First-principles data

In experiments on InP (F-43m), the volume is 25.41 Å³/atom (diffraction). We ran RPBE on wurtzite InP (P6₃mc) and found that its atomic volume is 27.2 Å^3/atom.
When Pb₃SnRu₂O₉ (P4/mmm) ((110)-plane biaxial strain: +1%) is calculated with DFT (PBEsol), the atomic volume is 12.8 Å^3/atom.
We ran DFT (PBEsol) on ordered Mg₀.₅Cd₀.₅SnO₃ (R3) (+2% axial strain in the [11̄00] direction) and found that its atomic volume is 12.2 Å^3/atom.
We ran PET-OMAD-S (machine-learned potential) on ordered Ge₁.₅Si₁.₅N₄ (P6̄) ((0001)-plane biaxial strain: -1.5%) and found that its atomic volume is 11.1 Å^3/atom.
When Mg2ZnO3 (P63/mmc) is calculated with SevenNet-l3i5 (machine-learned potential), the atomic volume is 11.5 Å^3/atom.
When VC (Fm-3m) is measured, the volume is 9.14 Å³/atom (diffraction). When VC (P6₃/mmc) (relaxed from the NiAs structure type) is calculated with GFN1-xTB (tight binding), the atomic volume is 8.9 Å^3/atom.
When ordered Cd₀.₂Zn₀.₈Se (I4̄m2) ((001)-plane biaxial strain: +1.2%) is calculated with DFT-LDA, the atomic volume is 23.1 Å^3/atom.
When LaAu₃SiAl (P2/m) (-1.5% axial strain in the [100] direction) is calculated with optB88-vdW, the atomic volume is 20.1 Å^3/atom.
We ran MACE-MPA-0 (machine-learned potential) on ordered CdS₀.₅Se₀.₅ (Pmc2₁) and found that its atomic volume is 28.2 Å^3/atom.
We ran SevenNet-l3i5 (machine-learned potential) on ordered Mg₂Ge₀.₅Si₀.₅O₄ (P3m1) and found that its atomic volume is 11.1 Å^3/atom.
In the lab, Al2SiO5 (P-1) shows a volume of 9.19 Å³/atom (diffraction). We ran rigid-ion Morse (force field) on Al2SiO5 (C2/c) and found that its atomic volume is 8.5 Å^3/atom.
We ran PET-MAD-S 1.6 (machine-learned potential) on Pb₃ZnSe₄ (R3̄m) and found that its atomic volume is 26.5 Å^3/atom.
When ordered Ge₀.₉Si₀.₁ (R3m) is calculated with DFT-LDA, the atomic volume is 21.9 Å^3/atom.
Experiment gives unstrained GaP (F-43m) a volume of 20.24 Å³/atom (diffraction). We ran GFN1-xTB (tight binding) on cubic GaP ((110)-plane biaxial strain: +1%) and found that its atomic volume is 22.8 Å^3/atom.
In experiments on unstrained La4Ti3O12 (R-3), the volume is 12.33 Å³/atom (diffraction). We ran CHGNet 0.3.0+D3(BJ) (machine-learned potential) on La₄Ti₃O₁₂ (R3̄) ((0001)-plane biaxial strain: -1.5%) and found that its atomic volume is 12.0 Å^3/atom.
We ran DFT (PBE) on Rb₂PtCl₄ (P4/mmm) and found that its atomic volume is 34.7 Å^3/atom.
We ran PET-OMat-S (machine-learned potential) on double perovskite Cs₂AgInBr₆ and found that its atomic volume is 35.2 Å^3/atom.
When Cs₄As₃Cl₃ (Cm) ((001)-plane biaxial strain: -2%) is calculated with DFT (PBEsol), the atomic volume is 39.2 Å^3/atom.
Experiment gives unstrained BiOBr (P4/nmm) a volume of 20.64 Å³/atom (diffraction). We ran DFT (PBEsol) on BiOBr (Pnma) ((001)-plane biaxial strain: +2.25%) and found that its atomic volume is 22.1 Å^3/atom.
We ran SCAN on TaWCo6 (P-6m2) and found that its atomic volume is 11.3 Å^3/atom.
When ordered In₀.₅Ga₀.₅P₀.₇₅Sb₀.₂₅ (Amm2) ((010)-plane biaxial strain: +3%) is calculated with MACE-MPA-0 (machine-learned potential), the atomic volume is 26.8 Å^3/atom.
We ran DFT (PBEsol) on ScTaO₄ (C2/c) and found that its atomic volume is 10.9 Å^3/atom.
When Ag₃In₃Sn₂ (Pmm2) (at p = 4 GPa) is calculated with r2SCAN meta-GGA, the atomic volume is 21.9 Å^3/atom.
We ran DFT (PBEsol) on ordered In₀.₃₇₅Ga₀.₆₂₅N (P3m1) and found that its atomic volume is 12.9 Å^3/atom.